Calculated properties

We ran r2SCAN+D3(BJ) on monoclinic Y₃Sc₄InN₈ (Cm) and found that its computed widest gap near the Fermi level is 0.860 eV and its computed gap between filled and empty levels is 0.860 eV. When the point defect Fe_Cu in orthorhombic CuSbTe (Pnma) (1 of 8 replaced) is calculated with HSE12, the computed widest gap near the Fermi level is 0.619 eV, the computed gap between filled and empty levels is 0.619 eV, the net spin moment of the cell is 3 μB and the largest spin moment on one atom is 3.023 μB. We ran DFT (r2SCAN) on a neutral P-on-As antisite (site 3 of 5) in In2Al5P2As5 (Cm) (42-atom cell) and found that its computed widest gap near the Fermi level is 1.408 eV and its computed gap between filled and empty levels is 1.408 eV. When delafossite ScCuO2 (R-3m) is calculated with DFT (r2SCAN), the computed widest gap near the Fermi level is 2.510 eV and the computed gap between filled and empty levels is 2.510 eV. Experimentally, ScCuO2 (R-3m) has an optical gap of 3.88 eV (3-layer polytype, powder, UV-vis absorption spectra). We ran DFT (r2SCAN) on the point defect Zn_Al (site 2 of 2) in thiogallate-type CdAl₂S₄ (1 of 10 replaced) and found that its computed widest gap near the Fermi level is 3.086 eV and its computed gap between filled and empty levels is 0.000 eV. In experiments on undoped CdAl2S4 (tetragonal, I-4), the band gap is 4.2 eV (approximate). We ran hybrid DFT (HSE06) on the point defect Zn_Ga in orthorhombic RbGaH₂ (Pnma) (1 of 16 replaced) and found that its computed widest gap near the Fermi level is 1.588 eV and its computed gap between filled and empty levels is 0.000 eV. We ran DD-RSH-CAM on fergusonite YNbO₄ (C2/c) and found that its computed widest gap near the Fermi level is 6.619 eV and its computed gap between filled and empty levels is 6.619 eV. As measured, it has a band gap of 4.4 eV (transmittance). When the point defect Ta_Nb in cubic LiNbCoAl (F-43m) (1 of 16 replaced) is calculated with hybrid DFT (HSE06), the computed widest gap near the Fermi level is 0.969 eV and the computed gap between filled and empty levels is 0.969 eV. We ran MS0 on the point defect v_Pb⁰ (site 2 of 2) in orthorhombic InPb₂I₅ (Fmmm) (periodic cell with 32 atoms) and found that its computed widest gap near the Fermi level is 1.844 eV and its computed gap between filled and empty levels is 0.000 eV. When the point defect As_S (site 4 of 4) in triclinic Cd₄HgS₄Se (P1) (1 of 12 replaced) is calculated with hybrid DFT (HSE06), the computed widest gap near the Fermi level is 1.111 eV. When the point defect Se_Te in tetragonal ScSbTe (I4/mmm) (1 of 10 replaced) is calculated with PBE0 (remark: doubtful), the computed widest gap near the Fermi level is 0.448 eV and the computed gap between filled and empty levels is 0.448 eV. When the point defect Pb_Ag (site 3 of 3) in triclinic Ag₃Cu₃P₂S₈ (P1) (1 of 6 replaced) is calculated with DFT-PBEsol, the computed widest gap near the Fermi level is 0.426 eV and the computed gap between filled and empty levels is 0.000 eV. Measurements on undoped Ag1.5Cu1.5PS4 (alloy, Pmn21) find a band gap of 2.37 eV (diffuse reflectance). When tetragonal LiSr₂AgO₄ (P4/mmm) is calculated with HISS, the computed widest gap near the Fermi level is 2.928 eV and the computed gap between filled and empty levels is 2.928 eV. We ran BLYP on monoclinic La₄LuScO₉ (Cm) and found that its computed widest gap near the Fermi level is 3.775 eV and its computed gap between filled and empty levels is 3.775 eV. We ran r2SCANh on Se substituting for S (6-fold site) in ScTl2BiS4 (P2/m) (1 in 16) and found that its computed widest gap near the Fermi level is 1.334 eV and its computed gap between filled and empty levels is 1.334 eV. We ran EV93 on the point defect Hf_Lu in monoclinic Lu₂Ti₂O₇ (C2/m) (1 of 6 replaced) and found that its computed widest gap near the Fermi level is 3.539 eV and its computed gap between filled and empty levels is 0.196 eV.